DFT results

monoclinic Hg₂Mg₂Se₃Te (space group Cm, No. 8)
functional: DFT-PBE
ΔHf: -0.65 eV/atom

SnGeSeTe, sheet, +3% uniaxial strain along a shortest lattice vector, other dimensions held
functional: rev-vdW-DF2
remark: doubtful
ionization potential (IP): 5.08 eV

elpasolite CLLC, external pressure of 1.5 GPa
functional: DFT-PBE
average volume per atom: 29.8 Å³ per atom

MgCu2-type Fe₂Sc
functional: PET-OMat-S (machine-learned potential)
VRH shear modulus G: 65.60 GPa
Hill-averaged Young's modulus: 157.9 GPa
elastic stiffness c11: 165.6 GPa
elastic stiffness c12: 50.25 GPa
elastic stiffness c44: 71.49 GPa
ν_VRH: 0.203

rhombohedral bismuth scandate (BiScO₃) (space group R3m, No. 160)
functional: LAK
remark: doubtful: it includes the strain energy of another functional's geometry
relative total energy (R3c phase taken as zero): 15.51 meV/atom

monoclinic Al₂GaN₃ (space group Pm, No. 6), uniaxial strain ε = +0.5% along [010]
functional: HSE06@PBE
calculated energy gap: 4.32 eV
measured: Al2GaN3 (alloy, P63mc): band gap = 4.87 eV (film, optical transmittance and reflectance)

monoclinic NbTi₂Zr₂N₅ (space group C2/m, No. 12), biaxially strained by -3% in the (001) plane
functional: PET-MAD-S 1.6 (machine-learned potential)
average volume per atom: 10.4 Å³ per atom

γ-gallium selenide, biaxially strained by +1% in the (0001) plane
functional: optB88-vdW
strain energy: 1.766 meV/atom
average in-plane stress (tensile positive): 0.981 GPa

monoclinic SnZrAs₂I₂ (space group P2/m, No. 10), biaxially strained by +2% in the (100) plane
functional: DFT (LDA)
DOS within ~0.2 eV of EF: 0.609 states/eV per atom

tetragonal AlGa₂PAs₂ (space group I4̄m2, No. 119)
functional: DFT (LDA)
average electron effective mass: 0.08 m_0

6R-calcium digermanide
functional: DFT (LDA)
B0: 57 GPa

Sr2ZrPbO6 (space group I4/m)
functional: DFT-PBEsol
calculated energy gap: 2.28 eV